{"formula": "Ca2SnO4", "sg": "Pbam", "xc": "r2SCAN", "gap slope with pressure [meV/GPa]": 39.4, "calculated gap slope with log volume [eV]": -5.19, "calculated least direct gap slope with log volume [eV]": -5.16, "hydrostatic bulk modulus [GPa]": 132, "experimental value": "bulk modulus = 125 GPa (orthorhombic Pb2PtO4-type, 300 K, high-pressure synchrotron powder XRD)"}
{"formula": "La2 Pd3 Rh1 Sb4", "sg": "P-4m2", "xc": "r2SCAN", "mean Bader charge (La) [e]": 1.61, "mean Bader charge (Rh) [e]": -0.76, "mean Bader charge (Pd) [e]": -0.74, "mean Bader charge (Sb) [e]": -0.06}
{"formula": "La1 Ni2 Sn2", "sg": "P4/nmm", "xc": "r2SCAN", "permittivity at 633 nm (ε1)": -1.2, "permittivity at 633 nm (ε2)": 14}
{"formula": "C7H7Cl2NO2S", "sg": "P-1", "xc": "r2SCAN+rVV10", "mean electron mass [m_e]": 5.40}
{"formula": "Ca1 Li1 Pb1", "sg": "P-6m2", "xc": "r2SCAN", "remark": "metallic, and in good metals electrons carry most of the heat", "electronic thermal conductivity by Wiedemann Franz at 300 K [W/(m K)]": 14, "bulk over shear modulus": 1.22, "longitudinal sound speed [km/s]": 3.54, "transverse sound speed [km/s]": 2.21, "mean sound speed [km/s]": 2.44, "Debye temperature [K]": 246, "minimum lattice thermal conductivity [W/(m K)]": 0.51}
{"formula": "Ge1 Pd1 Te1", "sg": "Pca2_1", "xc": "r2SCAN", "quadrupole coupling size (Ge) [MHz]": 41.7, "highest NQR line (Ge) [MHz]": 6.86, "field gradient Vzz (Te) [×10²¹ V/m²]": -4.16, "field gradient's asymmetry (Te)": 0.38}
{"formula": "C16H14N4O4", "sg": "P2_1/c", "xc": "r2SCAN+rVV10", "mean Bader charge (C) [e]": 0.48, "mean Bader charge (H) [e]": 0.19, "mean Bader charge (O) [e]": -1.25, "mean Bader charge (N) [e]": -1.34}
{"formula": "Ca1 In1 Zn1", "sg": "Pnma", "xc": "r2SCAN", "bulk modulus [GPa]": 49}
{"formula": "Br8 Cs3 Li2 Pu1", "sg": "P-3m1", "xc": "r2SCAN+U", "field gradient Vzz (Li) [×10²¹ V/m²]": -0.175, "field gradient's asymmetry (Li)": 0.04, "quadrupole coupling size (Li) [MHz]": 0.170, "highest NQR line (Li) [MHz]": 0.085}
{"formula": "Na2Li2SrBi2", "sg": "R-3m", "xc": "r2SCAN+rVV10", "mean electron mass [m_e]": 0.10}
{"formula": "Sr4Al6O12S", "sg": "I-43m", "xc": "r2SCAN", "electron density of states mass [m_e]": 0.44, "effective density of conduction states at 300 K [per cm³]": 7.2e+18, "distance to the next conduction band [eV]": 1.82, "hole density of states mass [m_e]": 43, "effective density of valence states at 300 K [per cm³]": 7.1e+21, "distance to the next valence band [eV]": 0.00}
{"formula": "Ge4 Rh4 Sr3", "sg": "I-43m", "xc": "r2SCAN", "wavelength (dip in reflectance) [nm]": 550, "reflectance (dip in reflectance) [%]": 41}
{"formula": "In1 Nb6 Se5 Te3", "sg": "P-6", "xc": "r2SCAN", "resistivity times mean free path along worst axis [×10⁻¹⁶ Ω m²]": 333}
{"formula": "Rh3 Sr4 Zn1", "sg": "Pmm2", "xc": "r2SCAN", "largest spin moment within a sphere [μB]": 0.30}
{"formula": "CrNi2Si3", "sg": "Pmc21", "xc": "r2SCAN", "nearest neighbours (Ni–Si) [Å]": 2.24, "nearest neighbours (Cr–Si) [Å]": 2.37}
{"formula": "Au2 La3 Pd7", "sg": "R-3m", "xc": "r2SCAN", "shear modulus [GPa]": 33.1, "Young's modulus [GPa]": 91.0, "Poisson ratio": 0.38, "density [g/cm³]": 10.9, "hydrostatic bulk modulus [GPa]": 122, "universal anisotropy index": 1.0}